{"compound": "LaAuCu2", "space_group": "R3m", "method": "optB88-vdW", "calculated bandgap energy [eV]": 0.00}
{"compound": "Pb4GeS2Se3", "space_group": "No. 166", "system": "at the lattice parameters of Pb4SnS2Se3", "method": "PBEsol", "remark": "doubtful: the gap is so narrow that the bands may be inverted", "hole effective mass mh* harmonically averaged over directions [m_0]": 0.097}
{"compound": "CaCo2O3", "space_group": "No. 65", "method": "r2SCAN", "formation energy from the elements [eV atom⁻¹]": -1.65}
{"compound": "CoAl2SeO8", "space_group": "No. 65", "method": "MS1", "largest on-site spin moment [μB]": 0.688}
{"compound": "CdHgZn2Te4", "space_group": "No. 25", "system": "Pm ordering, 62% unlike pairs", "method": "PBEsol", "E_rel (reference: Pm ordering, 46% unlike pairs) [meV/atom]": 2.103}
{"compound": "Cr2AuSe4", "space_group": "No. 227", "method": "r2SCAN+SOC", "net magnetic moment μ [Bohr magnetons per atom]": 0.77}
{"compound": "iridium", "method": "r2SCAN", "average volume per atom [Å³/atom]": 14.3, "observed": "volume = 14.15 Å³/atom (diffraction)"}
{"compound": "C14H16Cu2N8S4", "space_group": "No. 2", "method": "HSE06+D3(BJ)", "average volume per atom [Å³/atom]": 10.8, "observed": "volume = 11.05 Å³/atom (100 K, diffraction)"}
{"compound": "BaVCoP2", "space_group": "No. 119", "method": "MACE-MPA-0 (machine-learned potential)", "modulus of rigidity (Hill average) [GPa]": 41.24, "aggregate Young's modulus Y (VRH) [GPa]": 105.0, "elastic stiffness coefficient c11 [GPa]": 127.7, "elastic stiffness coefficient c12 [GPa]": 48.63, "elastic stiffness coefficient c13 [GPa]": 57.43, "elastic stiffness coefficient c33 [GPa]": 111.0}
{"compound": "GaAl4NAs4", "space_group": "No. 44", "method": "HSE06", "calculated bandgap energy [eV]": 0.55}
{"compound": "Sc2PdSi2", "space_group": "No. 12", "system": "+2.4% uniaxial strain parallel to [001]", "method": "PET-OMAD-S (machine-learned potential)", "energy relative to the unstrained structure [meV/atom]": 4.327, "uniaxial stress σ (positive in tension) [GPa]": 3.354}
{"compound": "Sc3B2N5", "space_group": "I-4m2", "method": "MGGAC", "electron effective mass [m_0]": 0.70}
{"compound": "TiNbAl6", "space_group": "No. 67", "system": "under an applied pressure of 8 GPa", "method": "optPBE-vdW", "average volume per atom [Å³/atom]": 15.1}
{"compound": "C12H4Cl4S4", "space_group": "No. 14", "system": "under an applied pressure of 1 GPa", "method": "LDA", "calculated direct gap Eg,dir [eV]": 2.009}
{"compound": "YScNb3C4", "space_group": "No. 8", "system": "+2.4% equibiaxial strain in (001)", "method": "r2SCAN", "average volume per atom [Å³/atom]": 14.1}
{"compound": "Mg3Cu4Sn", "space_group": "No. 139", "system": "at the lattice parameters of Mg3Cu4Al", "method": "PBEsol", "compression modulus [GPa]": 111}
{"compound": "ZrCuAl", "space_group": "No. 74", "method": "PBEsol", "formation energy from the elements [eV atom⁻¹]": -0.42}
{"compound": "SnGeS3", "space_group": "No. 162", "system": "at the lattice parameters of SnGeSe3", "method": "HSE06", "calculated bandgap energy [eV]": 0.00, "observed": "unstrained SnGeS3 (monoclinic): band gap = 2.23 eV"}
{"compound": "GdAg2In", "space_group": "Fm-3m", "method": "WC", "electronic DOS in a window of about ±0.2 eV centered on the Fermi energy [states/eV per atom]": 0.415, "average Fermi velocity [10⁵ m/s]": 6.314, "spin polarization around the Fermi energy [%]": -25.82, "largest on-site spin moment [μB]": 6.997}
{"compound": "BT2", "space_group": "No. 62", "system": "-0.75% equibiaxial strain in (100)", "method": "PBEsol", "electron effective mass [m_0]": 1.74}
{"compound": "Ca3CuN2O", "space_group": "No. 123", "system": "+3% uniaxial strain parallel to [001]", "method": "PBEsol", "calculated bandgap energy [eV]": 0.00}
{"compound": "Lu3CAs", "space_group": "Cmcm", "system": "on the lattice of Sc3CAs", "method": "BEEF-vdW", "electronic DOS in a window of about ±0.2 eV centered on the Fermi energy [states/eV per atom]": 0.709}
{"compound": "GaPdMn2N", "space_group": "P4/mmm", "method": "PBEsol", "remark": "not the ground state", "net magnetic moment μ [Bohr magnetons per atom]": 0.83}
{"compound": "V2FeNi5", "space_group": "No. 65", "method": "MACE-MPA-0 (machine-learned potential)", "formation energy from the elements [eV atom⁻¹]": -0.20}